Simulation summary

The (110) surface of tetragonal Ti2Nb2CN3 (space group P4mm, no. 99) (slab thickness = 4.3 Å) was studied in DFT (PBEsol), where its mean density of states in a window of roughly ±0.2 eV centred on E_F equals 0.609 states/eV per atom.

The (110) surface of tetragonal CrMn2Ga (space group P4/mmm, no. 123) (slab thickness = 6.0 Å) was studied in PBEsol+DMFT, where its long-time d-shell moment in the paramagnet (maximum over sites) equals 4.554 Bohr magnetons and its max. instantaneous d moment equals 4.611 Bohr magnetons.

Within r2SCAN meta-GGA, Co_Ga^0 (8-fold site) in rhombohedral Co4Ga3Sn (space group R-3m, no. 166) (calculated in a cell of 32 atoms) is found to have a mean radial displacement of the defect's first coordination shell (positive outward) of -0.028 Å and a maximum host-atom displacement Δr_max of 0.028 Å.

Si_C (next to 1 Al) in tetragonal Y5Al3C4 (space group P4/mbm, no. 127) (1 out of 16) was studied in r2SCAN-L, where its mean density of states in a window of roughly ±0.4 eV centred on E_F equals 0.307 states/eV per atom.

V_Si^0 (5-fold site) in tetragonal Ba2Al4Si3Ge (space group P-4m2, no. 115) (calculated in a cell of 30 atoms) was studied in r2SCAN+SOC, where its mean density of states in a window of roughly ±0.4 eV centred on E_F equals 0.347 states/eV per atom.

Within r2SCAN meta-GGA, the (100) surface of tetragonal CaFeNiSi2 (space group I-4m2, no. 119) (slab thickness = 9.7 Å) (remark: doubtful) is found to have a mean density of states in a window of roughly ±0.2 eV centred on E_F of 0.487 states/eV per atom, a spin polarisation near the Fermi level of -3.08 % and a largest local spin magnetic moment μ_spin of 2.483 Bohr magnetons.

trigonal K2AgCoH6 (space group P-3m1, no. 164) was studied in r2SCAN+rVV10, where its theoretical band gap equals 2.09 eV.

tetragonal CaMgCu (space group P4/nmm, no. 129) was studied in DFT (PBEsol), where its average volume per atom equals 22.5 Å^3/atom.

tetragonal Hg3ZnSe4 (space group I-42m, no. 121) was studied in DFT-LDA, where its average volume per atom equals 26.4 Å^3/atom.

The (100) surface of tetragonal silver zinc phosphate (AgZnPO4) (space group I-4, no. 82) (slab thickness = 12.8 Å) was studied in r2SCAN meta-GGA, where its IP equals 7.17 eV.

The (001) surface of monoclinic Ba2NbN3 (space group C2/c, no. 15) (slab thickness = 19.7 Å) was studied in r2SCAN+D3(BJ), where its electron affinity χ equals 1.54 eV.

Within HSE06 hybrid DFT, the (110) surface of tetragonal TiNb2As (space group I-4, no. 82) (slab thickness = 14.4 Å) is found to have a theoretical band gap of 0.00 eV.

Within HSE06 hybrid DFT, Br substituting for Sb in zinc-blende GaSb (space group F-43m) (1 in 16) is found to have a theoretical largest energy gap near the Fermi level of 0.373 eV and a theoretical HOMO-LUMO gap of 0.000 eV. When undoped GaSb (zinc blende, F-43m) is measured, the band gap is 0.72 eV (300 K, optical absorption).

orthorhombic V4WRu (space group Cmmm, no. 65) was studied in r2SCAN meta-GGA, where its mean density of states in a window of roughly ±0.2 eV centred on E_F equals 0.483 states/eV per atom.

Within rVV10, Ca2CdI6 (space group P-31m) is found to have a B_0 of 17 GPa.

A sheet of rhombohedral Bi2Te3 (space group R-3m) (2 layers) was studied in r2SCAN+D3(BJ), where its electron affinity χ equals 4.37 eV. In experiments on Bi2Te3 (R-3m), the electron affinity is 5.2 eV.

tetragonal Ba5CaMg4 (space group P4/mmm, no. 123) was studied in r2SCAN meta-GGA, where its mean density of states in a window of roughly ±0.2 eV centred on E_F equals 1.037 states/eV per atom.

Within HSE06 hybrid DFT, SrCaYO3 (space group C2/m) is found to have a ΔE_f of -2.82 eV atom⁻¹.

Ga_In^0 (site 1 of 4) in orthorhombic In4GaAs4Sb (space group Imm2, no. 44) (calculated in a cell of 30 atoms) was studied in PBE0, where its theoretical largest energy gap near the Fermi level equals 0.669 eV and its theoretical HOMO-LUMO gap equals 0.669 eV.

The (100) surface of AcBr2I (space group Cmcm) (9.6 Å film) was studied in HSE06 hybrid DFT, where its IP equals 6.56 eV.

Fe_Zr in monoclinic zirconium germanate (ZrGeO4) (space group C2/c, no. 15) (1 out of 4) was studied in HSE06 hybrid DFT (remark: doubtful), where its theoretical largest energy gap near the Fermi level equals 2.474 eV.

Within PET-MAD-S 1.6 (machine-learned potential), Au2In2Bi (space group Cmc21) is found to have an average volume per atom of 23.9 Å^3/atom.

H_i^0 in monoclinic Mg3Pb4Se7 (space group C2/m, no. 12) (42-atom simulation cell, with respect to the elemental phases) was studied in r2SCAN+SOC (remark: doubtful: it includes the strain energy of another functional's geometry), where its E_f equals 1.74 eV.

Sn_Sr^0 in trigonal Sr2Mg6Sn3 (space group P31m, no. 157) (33-atom simulation cell, with respect to the elemental phases) was studied in r2SCAN meta-GGA, where its E_f equals 2.79 eV.